First-principles data

Mg6AuAg (space group P4/mmm), P4/mmm order with 67% unlike pairs
functional: r2SCAN+D4
remark: doubtful: it includes the strain energy of another functional's geometry
energy relative to the P4/mmm order with 33% unlike pairs: 2.102 meV/atom

Ge3ZrSn2O9 (space group Cmmm)
functional: MACE-MPA-0 (machine-learned potential)
lowest optical phonon at the zone centre (negative if imaginary): -254.8 cm⁻¹

InScAsCl (space group R3m), 8 GPa
functional: GW (G0W0 from PBE)
calculated band gap: 1.28 eV

ordered Sn0.5Si0.5O2 (space group P2), -4.5% strain along [010], no Poisson relaxation
functional: PBEsol
energy relative to the unstrained cell: 4.048 meV/atom
uniaxial stress, positive in tension: -1.807 GPa

Mg2CdZnO4 (space group P4mm)
functional: PBE+D2
volume: 10.8 Å³ per atom

rhombohedral scandium trifluoride (space group R-3c)
functional: PBE
density: 2.516 g/cm³
mean distance to the nearest neighbour: 2.036 Å
lattice constant a: 5.750 Å
lattice constant c: 14.10 Å
mean distance from the Sc site to its 6 nearest neighbours: 2.036 Å
measured: density = 2.62 g/cm³

Mn3PtRu2Sb3 (space group P3m1)
functional: PET-OMat-S (machine-learned potential)
elastic constant C11: 135.8 GPa
elastic constant C12: 101.8 GPa
elastic constant C13: 86.92 GPa
elastic constant C33: 135.9 GPa
elastic constant C44: 2.83 GPa

CoZnO2 (space group P-6m2)
functional: vdW-DF-cx
remark: without LO-TO splitting
highest zone-center phonon: 482 cm⁻¹

corundum V2O3 (space group R-3c), +0.75% biaxial strain in the (0001) plane
functional: SevenNet-0 (machine-learned potential)
remark: doubtful: it relaxed to a cell whose proportions differ from the given one's by over 8%
volume: 10.8 Å³ per atom
measured: unstrained V2O3 (R-3c): volume = 9.91 Å³/atom (diffraction)

Mg4CBr4 (space group I4/mmm)
functional: LDA
volume: 18.9 Å³ per atom

HgZn5Se2Te4 (space group P3m1)
functional: PBE
hole mass (harmonic mean over directions): 0.169 m_e

beryllium (Be) (space group P63/mmc), -0.8% biaxial strain parallel to (0001)
functional: optB86b-vdW
volume: 7.9 Å³ per atom
measured: unstrained Be (P63/mmc): volume = 8.11 Å³/atom (diffraction)

GeBi2Sb2Te7 (space group P-3m1), -4.5% uniaxial strain along [11-20]
functional: LDA
remark: doubtful: the gap is so narrow that the bands may be crossed or inverted
calculated smallest direct gap: 0.047 eV

ordered GaTe0.5Se0.5 (space group P-6m2), -2.4% strain along [11-20], no Poisson relaxation
functional: PBE+D3(BJ)
mean distance to the nearest neighbour: 2.505 Å
shortest distance from Ga to its first shell of neighbours: 2.432 Å
longest distance from Ga to its first shell of neighbours: 2.633 Å

LuCuSn (space group P63mc), +0.8% biaxial strain in the (10-10) plane
functional: r2SCAN
lattice constant c: 7.182 Å
density: 9.548 g/cm³
mean distance to the nearest neighbour: 2.725 Å
shortest distance from Sn to its first shell of neighbours: 2.669 Å
longest distance from Sn to its first shell of neighbours: 3.233 Å
strain normal to the (10-10) plane: -0.543 %
measured: unstrained LuCuSn (P63mc): a = 4.464, c = 7.09 Å (powder and single-crystal XRD)

ordered In0.5Al0.5N (space group Cm)
functional: PBE
electron effective mass: 0.15 electron masses

NbZr3Se8 (space group Pmm2)
functional: PBE+D3(BJ)
formation energy: -1.08 eV per atom

Pd2RuNiGe2 (space group P-6m2), 2.5 GPa
functional: PBE
calculated band gap: 0.00 eV

lead iron tantalate (Pb2FeTaO6) (space group P4/mmm)
functional: LAK
remark: not the ground state
density of states within about 0.2 eV of the Fermi level: 0.044 states/eV per atom
spin polarisation near the Fermi level: -35.02 %
largest spin moment on one atom: 4.192 μB
measured: Pb2FeTaO6 (alloy, R3m): ordered moment = 3.08 μB (for Fe, 10 K, neutron powder diffraction)

HfNb2TiO8 (space group Cmm2)
functional: PBEsol
lattice constant a: 6.731 Å
lattice constant b: 6.736 Å
lattice constant c: 6.126 Å
density: 6.458 g/cm³
mean distance to the nearest neighbour: 2.013 Å

ordered NiGe0.125Si0.875 (space group Pm), ε_[001] = +2.4%, uniaxial
functional: PBE
calculated band gap: 0.00 eV

PbZn2 (space group P63/mmc)
functional: PBEsol
remark: doubtful
density of states within about 0.4 eV of the Fermi level: 0.309 states/eV per atom

MoZn7 (space group Fm-3m)
functional: PBE
volume: 14.2 Å³ per atom

defect chalcopyrite zinc thiogallate
functional: r2SCAN
lattice constant a: 5.307 Å
lattice constant c: 10.39 Å
density: 3.781 g/cm³
mean distance to the nearest neighbour: 2.292 Å
measured: a = 5.274, c = 10.44 Å (defect chalcopyrite, 298 K, structure assignment uncertain), density = 3.8 g/cm³ (thiogallate)

InGa3Al3As7 (space group Cm)
functional: PET-OMAD-S (machine-learned potential)
volume: 23.5 Å³ per atom

YScIn2N4 (space group C2)
functional: PBE
formation energy: -0.72 eV per atom

Ag2TaNbO6 (space group R3)
functional: RPBE
remark: doubtful
hole mass (harmonic mean over directions): 2.057 m_e

ordered Si1.5Ge0.5C (space group Cmc21)
functional: SCAN
remark: doubtful: it includes the strain energy of another functional's geometry
formation energy: 0.11 eV per atom

RuCoAl2 (space group P4/mmm), -1.6% biaxial strain parallel to (001)
functional: r2SCAN
strain normal to the (001) plane: 1.304 %

Cu2HgSiSe4 (space group I-4)
functional: PBE0
calculated smallest direct gap: 1.887 eV

V6GaGe (space group Pm-3), (001) in-plane biaxial strain of +2%, no out-of-plane cell relaxation
functional: PBEsol
density of states within about 0.2 eV of the Fermi level: 1.671 states/eV per atom
largest spin moment on one atom: 0.000 μB
mean in-plane stress, positive in tension: 7.201 GPa

CdHgZn2S4 (space group Cm), -2% biaxial strain parallel to (100)
functional: PET-MAD-S 1.6 (machine-learned potential)
volume: 22.0 Å³ per atom